DFT results

r2SCAN predicts that Ni2Ge (P6_3/mmc, no. 194) has a signed spin polarisation of the current (majority +, minority −) of 0.00 %, a minimum plasma frequency over all directions of 4.17 eV, an intraband plasma frequency maximised over crystal directions of 5.72 eV, a bulk resistivity times mean free path, ρ0λ of 8.5 10⁻¹⁶ Ω m², a (ρλ)_min (best transport axis) of 7.5 10⁻¹⁶ Ω m² and a ρλ along the worst axis of 11.9 10⁻¹⁶ Ω m².

r2SCAN gives HfAs (Fm-3m, no. 225) an E_f of -1.06 eV/atom.

When GaAgS2 (I-42d) is measured, the size of the birefringence is 0.054 (ne < no) and the refractive index is 2.32 (chalcopyrite). HSEsol, of the electrons alone, at long wavelengths predicts that chalcopyrite GaAgS2 (I-42d, no. 122) has a birefringence magnitude of 0.049 and a n of 2.434.

r²SCAN+rVV10 gives Ra5MoN5 (C2/m) a net magnetic moment μ of 0.00 μB/atom.

r2SCAN predicts that Cs2MnF5 (P4/mmm) has a D_calc of 3.94 g/cc and a formation energy with respect to competing phases of -33 meV atom⁻¹.

r2SCAN gives SnCoY (Pnma, no. 62) a D_calc of 7.00 g/cc, a formation energy with respect to competing phases of 66 meV atom⁻¹, a cohesive energy Ec of 4.54 eV/atom and a DOS at the Fermi level of 0.53 per eV per atom.

r²SCAN+rVV10 gives HfMgN2 (R-3m, no. 166) (temperature: 300) a largest eigenvalue of κ_lat (r2SCAN, phonon BTE, T = 300 K) of 23.37 W/m-K, a Tr(κL)/3 of the isotopically pure material at 300 K (BTE, r2SCAN functional) of 20.42 W/m-K, a four-phonon (4ph) share of scattering among the phonons responsible for heat transport at 300 K from the Peierls–Boltzmann equation in r2SCAN of 6.0 %, a phonon MFP at 50% of cumulative κL at 300 K from the Boltzmann transport equation with r2SCAN of 45.9 nm, a lattice thermal conductivity κa at 300 K from r2SCAN BTE calculations of 23.37 W/m-K and a lattice thermal conductivity along the b axis at 300 K (BTE, r2SCAN) of 23.37 W/m-K.

r2SCAN predicts that AlTa3C4 (Pm-3m, no. 221) has a principal plasma energy ratio ħω_p,mid/ħω_p,max of 1, a solar-weighted absorptance of a planar surface of 45 %, a light transmittance τv of a layer of thickness 10 nm under daylight illumination of 46 %, a quasi-static Q_LSPR (−ε1/ε2) at 532 nm of 0.00, a R(532 nm) of 33 % and a difference in reflectivity between polarization directions at a wavelength of 532 nm of 0 points.

r²SCAN+rVV10 predicts that Ba3Al2Ge3 (Cmcm) has an average volume per atom of 28.4 Å³/atom.

r2SCAN gives a ZnHg2Se3(132) slab (Imm2, no. 44) a γ_surf of 0.25 J m-2.

Measurements on U2Na2O7 (clarkeite, R-3m) find a density of 6.39 g/cm³. r2SCAN gives β-U2Na2O7 a D_calc of 6.56 g/cc.

time-dependent LDA predicts that Cs2IrOCl5 (Cmcm) has a position of the main maximum of −Im(1/ε) in TD-DFT of 22.5 eV.

Measurements on NiZr2 (I4/mcm) find a Young's modulus of 76.82 GPa (polycrystal, film, nanoindentation). r2SCAN predicts that CuAl2-type NiZr2 has an elastic shear modulus of 18 GPa and a Young modulus of 52 GPa.

In the lab, Al2Si4O11 (P-1) shows a volume of 13.06 Å³/atom (diffraction). r²SCAN+D4 predicts that dehydroxylated pyrophyllite (Al2Si4O11) has an average volume per atom of 12.8 Å³/atom.

r2SCAN predicts that Ga5NiLu3 (P-62m, no. 189) has an E_f of -0.71 eV/atom.

r²SCAN+rVV10 predicts that a stannite HgCu2GeTe4(213) slab (I-42m, no. 121) has a γ_surf of 0.50 J m-2.